Computed values

* AlW3Mo4 [P2]: r²SCAN+rVV10 computed VBM–CBM gap 0.0 eV
* In2ScN3 [Cmc2_1]: DFT (PBE) (remark: doubtful: it includes the strain energy of another functional's geometry) formation energy per atom -0.6 eV per atom
* Nb4C3N [Pm-3m], at the lattice parameters of Zr4C3N: DFT (PBEsol) (remark: doubtful) mean density of states in a window of roughly ±0.2 eV centred on E_F 0.446 states/eV per atom
* TaNbC2 [P-6m2], +1.2% biaxial strain in the (11-20) plane: DFT (PBE) strain component in the direction normal to (11-20) -0.734 %
* B2 TiNi [Pm-3m]: r2SCAN meta-GGA average volume per atom 13 A^3/atom; vs measured: TiNi (P21/m): volume 13.69 Å³/atom (diffraction)
* IrMn [P4/mmm], under uniaxial strain of +1.5% in the [110] direction: DFT-LDA avg. transverse strain ε_T -0.458 %
* Ge2Sb2Se2Te3 [Cm], +1.5% biaxial strain in the (001) plane: DFT (PBE) longest Ge–neighbour distance in the first coordination sphere 3.602 Å, strain component in the direction normal to (001) -0.350 %
* HfZrO4 [P-4m2], (001) biaxial strain, ε = -1.5%: DFT (PBEsol) elastic strain energy 9.660 meV per atom, direction-averaged in-plane stress σ_ip (positive for tension) -9.265 GPa
* Ga2PAs [P3m1], +4.5% equibiaxial strain in (0001), other strain components zero: HSE06@PBE computed lowest direct bandgap 0.916 eV; vs measured: GaP0.5As0.5 (alloy, F-43m): smallest direct gap 2.04 eV (polycrystal, 1e+17 carriers per cm³, 300 K, electroreflectance)
* Zr2Ti3N5 [C2/m], (001) biaxial strain, ε = +0.75%: DFT (PBE) longest Ti–neighbour distance in the first coordination sphere 2.248 Å, strain component in the direction normal to (001) -0.447 %
* WMoS4 [Pmma], at p = 1 GPa: PBE+D3(BJ) average electron effective mass 0.58 m_0
* InGaNSb [R3m], +2% equibiaxial strain in (0001), other strain components zero: r²SCAN+D3(BJ) mean density of states in a window of roughly ±0.2 eV centred on E_F 0.154 states/eV per atom